First-principles data

## weberite-type La3NbO7 in Pnma, orthorhombic
r2SCAN results
Debye temperature from elastic constants: 419.2 K

## SrCaTeO5 in Cm
PBEsol results
Hill-averaged shear modulus G_H: 23.58 GPa
Young's modulus (Voigt–Reuss–Hill average): 65.19 GPa
ν_H: 0.383
polycrystalline longitudinal sound velocity: 5.298 km/s
polycrystalline transverse sound velocity: 2.311 km/s

## Mn2Ga5 in P4/mbm, tetragonal, +3.6% biaxial strain in the (110) plane
HSE06 results
total magnetic moment per atom: 0.97 μB per atom
experiment: unstrained Mn2Ga5 (P4/mbm): saturation moment per atom = 0.3871 μB (magnetisation measurement)

## PbIn2SnO6 in R-3, rhombohedral, at 3 GPa
TM results
electron effective mass: 0.29 m0